Computed values

| formula | symmetry | system | functional | result | observed |
|---|---|---|---|---|---|
| monoclinic scandium zirconium carbide (Sc2Zr3C4) | C2/m | - | r²SCAN | bulk modulus 157 GPa | - |
| beta-AlLi5O4 | - | - | r²SCAN | lattice thermal conductivity in its best direction at 300 K by the Boltzmann equation in r2SCAN 10.35 W/(m K) | - |
| monoclinic GeW2O8 | P2/c | - | HSE | net moment 0.00 μB/atom | - |
| hexagonal intermetallic Sr5Bi3 | P63/mcm | - | r2SCAN+rVV10 | density 5.84 g/cm³; energy above competing phases -43 meV/atom; cohesive energy 3.27 eV/atom; states at Fermi level 0.05 per eV per atom | density = 5.77 g/cm³ (Mn5Si3 type, X-ray diffraction) |
| orthorhombic barium gallium oxide (Ba5Ga6O14) | Cmc21 | - | r²SCAN | density 5.45 g/cm³; energy above competing phases 42 meV/atom; cohesive energy 5.18 eV/atom | - |
| tetragonal barium titanium oxide (Ba4Ti3O10) | I4/mmm | - | HSE | calculated least direct gap 3.35 eV | - |
| tetragonal lithium beryllium phosphide (LiBeP) | P4/nmm | - | r²SCAN | electronic permittivity by r2SCAN 7.49 | - |
| hexagonal yttrium silver oxide (YAgO2) | P63/mmc | - | r²SCAN | lattice thermal conductivity in its best direction at 300 K by the Boltzmann equation in r2SCAN 26.52 W/(m K) | - |
| rhombohedral titanium niobium carbide (Ti2Nb2C3) | R-3m | - | GGA-PBEsol | density 6.51 g/cm³; energy above competing phases 7 meV/atom; states at Fermi level 0.24 per eV per atom | - |
| orthorhombic SiSe | Cmc21 | - | HSE | calculated least direct gap 1.13 eV; calculated band gap with spin-orbit coupling 1.01 eV | - |
| Al4B6O15 | R3 | - | HSE | calculated band gap 7.75 eV | - |
| monoclinic Zn2Ge2AsP3 | C2 | - | HSE | calculated least direct gap 1.94 eV; density 4.44 g/cm³; energy above competing phases 4 meV/atom | - |
| triclinic Ba4Ge2Te5Se3 | P1 | - | HSE06, with r2SCAN's spin-orbit correction | calculated band gap in the photodiode 1.33 eV | - |
| tetragonal magnesium iron gallium oxide (MgFeGaO4) | P4122 | (110)-oriented surface | r²SCAN | surface energy 1.45 J/m2 | - |
| rhombohedral Al2SrSb2O7 | R32 | (0001)-oriented surface | r2SCAN+rVV10 | ionization energy 4.95 eV | - |
| cubic tantalum germanide (TaGe) | P213 | - | GGA-PBEsol | density 12.82 g/cm³; energy above competing phases 12 meV/atom; states at Fermi level 0.33 per eV per atom | - |
| chalcostibite-type CuSbSe2 | - | - | HSE06+D3 | calculated least direct gap 1.47 eV; density 6.35 g/cm³; energy above competing phases -17 meV/atom | - |
| orthorhombic intermetallic Pd2Al | Pnma | (210)-oriented surface | r²SCAN | surface energy 1.57 J/m2 | - |
| rhombohedral zirconium titanium oxide (Zr6Ti12O) | R-3m | - | r²SCAN | volume 18.5 Å³/atom | - |
| CaTi(BO3)2 | R-3 | - | r2SCAN+U+rVV10 | density 3.30 g/cm³; energy above competing phases 2 meV/atom | - |
| orthorhombic magnesium tantalum nitride (Mg2TaN3) | Cmc21 | - | r²SCAN | density 5.70 g/cm³; energy above competing phases 53 meV/atom; cohesive energy 5.56 eV/atom | - |
| MgPd2Pt5 | I4/mmm | (114) surface | r2SCAN+rVV10 | work function 5.22 eV | - |
| orthorhombic bismuth sulfide (Bi2S3) | Pnma | (100)-oriented surface | r2SCAN+rVV10 | surface energy 0.30 J/m2 | - |
| orthorhombic HfGeTe4 | Cmc21 | - | r2SCAN+D4 | net moment 0.00 μB/atom | - |
| tetragonal copper zinc tin sulfide (Cu2ZnSnS4) | I-4 | temperature: 300 | Boltzmann equation in the hybrid HSE06 | mean lattice thermal conductivity at 300 K by the Boltzmann equation in HSE06 8.52 W/(m K); lattice thermal conductivity in its worst direction at 300 K by the Boltzmann equation in HSE06 8.33 W/(m K); ratio of the best direction's lattice thermal conductivity to the worst's at 300 K by the Boltzmann equation in HSE06 1.07; mean width of the phonons, as a share of their frequency, at 300 K by the Boltzmann equation in HSE06 2.80 %; share of the lattice thermal conductivity that is tunnelling between modes at 300 K by the Boltzmann equation in HSE06 2.00 % | thermal conductivity = 5.1 W/(m K) (single crystal, 295 K, 3-omega method) |
| hexagonal scandium bismuth selenide (Sc2BiSe) | P-6m2 | - | r2SCAN+rVV10 | shear modulus 45 GPa; Young's modulus 111 GPa | - |
| rhombohedral SnAs2S6 | R3 | (0001)-oriented surface | r2SCAN+rVV10 | surface energy 0.14 J/m2 | - |
| orthorhombic Sr2Ge | - | - | HSE | calculated band gap 0.81 eV | - |
| hexagonal tantalum chromium boride (Ta2CrB6) | P6/mmm | - | r²SCAN | ratio of the second-greatest to the greatest of the three principal plasma energies 1; share of sunlight that a flat surface absorbs 35 %; transmittance of daylight through a film 10 nm thick 22 %; plasmonic quality −ε1/ε2 at 633 nm 0.33; reflectance at 633 nm 62 %; contrast of the reflectance between polarisations at 633 nm 4 points | - |
| orthorhombic tungsten molybdenum carbide (WMoC2) | Pmm2 | (103)-oriented surface | r²SCAN | surface energy 3.68 J/m2 | - |
| chalcopyrite MgSnAs2 | I-42d | - | a thermal average over PBEsol's bands (fitted to HSE06's) | electrons' conductivity mass on HSE06's bands 0.102 mₑ | - |
| Mo3B | Cmcm | - | r²SCAN | shear modulus 118 GPa; Young's modulus 312 GPa | - |